Simulation summary

Within r2SCAN+rVV10, ordered CsSn₀.₅Ge₀.₅Te₂ (P2₁/c) is found to have a V/N of 42 Å³ per atom.
Within r2SCAN, MgCd₂S₃ (Cmc2₁) is found to have a formation energy of -1.1 eV/atom.
Within Boltzmann equation in r2SCAN+rVV10, CdP2 (Pna21) (temperature: 300) is found to have a r²SCAN+rVV10 κ_l,avg at T = 300 K of 9 W/(m·K), a worst-direction phonon thermal conductivity k_ph at 300 K (Boltzmann transport, r2SCAN) of 8.48 W/(m·K), a r2SCAN Boltzmann-transport lattice thermal conductivity anisotropy (highest/lowest direction) at 300 K of 1.14, a mean fractional phonon linewidth at T = 300 K from r²SCAN Boltzmann transport calculations of 1.00 % and a relative coherence contribution to the lattice thermal conductivity at 300 K (BTE, r2SCAN) of 1.00 %. Measurements on CdP2 (P43212) find a thermal conductivity of 15 W/(m K) (single crystal, 300 K).
Rh₂PdIn₃Ge₄ (I4/mmm) was studied in r2SCAN, where its magnetic moment equals 0.0 μB per atom.
Ag₂MgSiTe₄ (I4̄2m) (temperature: 600, bands: hse06, carriers: electrons, doping: 19) was studied in AMSET without the carriers' screening of phonons (r2SCAN's bands fitted to HSE06's, with spin-orbit coupling), where its AMSET thermopower at n = 10¹⁹ cm⁻³ and T = 600 K equals -241 μV K⁻¹, its AMSET power factor at 600 K and optimal electron doping equals 8.6 μW/(cm K²), its AMSET-calculated best-axis power factor (PF) at 600 K, maximized over electron concentration equals 10.9 μW/(cm K²), its ratio of the maximum n-type power factor along the best axis to the worst-axis power factor at the same carrier concentration (AMSET, 600 K) equals 2.6 and its peak dimensionless figure of merit for electron carriers at 600 K with an assumed phonon thermal conductivity κ_ph equals 0.38.
LiPd₃H₄ (Pm3̄m) was studied in r2SCAN, where its mass density equals 8.33 g/cm³, its energy relative to competing phases equals 28 meV per atom, its atomisation energy per atom equals 3.12 eV/atom and its total DOS at the Fermi energy equals 0.27 per eV per atom.
A (101̄4)-oriented surface of (SF₃)(BF₄) (R3) was studied in r2SCAN+rVV10, where its E_surf equals 0.1 J m⁻².
RbBePO₄ (Pna2₁) was studied in r2SCAN, where its high-frequency dielectric constant equals 2.45, its lowest optical phonon frequency at Γ equals 30 cm-1, its highest zone-centre phonon wavenumber with the longitudinal-optical (LO) correction equals 1244 cm-1 and its mean polar phonon frequency equals 123 cm-1.